First-principles data

At the DFT-HSE06 level, CoCuAuNi$_{2}$ [P4mm, #99] (+0.8% biaxial strain parallel to (001)) (remark: doubtful) shows an atomic volume of 13.3 A^3/atom. At the HISS level, InSe [C2/m, #12] (remark: doubtful: the k-points may have missed a band edge, or a crossing of bands) shows a calculated electronic band gap of 2.17 eV. As measured, InSe (hexagonal) has a band gap of 1.32 eV (30 K). According to PET-OMAD-S (machine-learned potential), SrCaV$_{2}$O$_{7}$ [C2, #5] has a K$_{0}$ of 68 GPa. According to PBEsol+DMFT, VCu$_{8}$ [I4/mmm, #139] (remark: not the ground state) has a max. long-lived d moment (PM state) of 2.639 Bohr magnetons and a maximum short-time (τ = 0) d-shell moment of 3.019 Bohr magnetons. According to DFT-r2SCAN, URuB4 [Cmmm] (+2% uniaxial strain along [001]) has a lattice parameter a of 7.263 Å, a length of lattice vector b of 9.316 Å, a c lattice constant of 3.587 Å, a density of 10.46 g/cm3, a mean nearest-neighbor separation of 1.975 Å and a shortest U nearest-neighbour distance of 2.636 Å. At the DFT-PBEsol level, CuFeO$_{2}$ [P6$_{3}$/mmc, #194] (90° spin spiral) shows a net magnetic moment μ of 0.00 μB per atom. When CuFeO2 (delafossite, rhombohedral, R-3m) is measured, the saturation moment per atom is 1.25 μB (powder, in a saturating field, 8 K, pulsed-field magnetization). According to vdW-DF2, Ge2Sn7C [Imm2] has a density of states within about 0.2 eV of the Fermi energy of 0.261 states/eV per atom. According to DFT-PBEsol, MgLa$_{3}$O [Pm-3m, #221] (pressurized to 0.5 GPa) has a density of states within about 0.2 eV of the Fermi energy of 0.764 states/eV per atom. According to DFT-r2SCAN, Ti$_{2}$Co$_{2}$Ag [P4/mbm, #127] (with the lattice vectors of Hf$_{2}$Co$_{2}$Ag) has a K$_{0}$ of 74 GPa. According to DFT-r2SCAN, In$_{4}$GaP$_{4}$As [R3m, #160] has a density of 4.802 g/cm3, a mean nearest-neighbor separation of 2.507 Å, a lattice parameter a of 4.140 Å, a c lattice constant of 50.86 Å and a mean bond length between the As site and its 4 nearest neighbours of 2.598 Å. At the DFT-PBEsol level, MgCd$_{3}$Ta$_{2}$Pd$_{18}$ [I4mm, #107] shows an E$_{f}$ of -0.42 eV/atom. At the DFT-r2SCAN level, Ac$_{2}$HfN$_{2}$S$_{2}$ [I4/mmm, #139] (uniaxially strained by +3% along [001], zero transverse strain) shows an electron effective mass m* of 0.42 m_e.